Experiment gives GaP0.5As0.5 (alloy, F-43m) a band gap of 2.0 eV (300 K). HSE06@PBE predicts that CuPt-ordered GaP₀.₅As₀.₅ (R3m) has a theoretical E_gap of 1.80 eV.
DFT (PBE) gives the PtCu₂(100) surface (C2/m) (7.9 Å thick film) an average distance from each atom to its closest neighbor of 2.560 Å, a vertical distance between the film's topmost and bottommost nuclei of 6.500 Å and a minimum atomic pair distance r_min of 2.543 Å.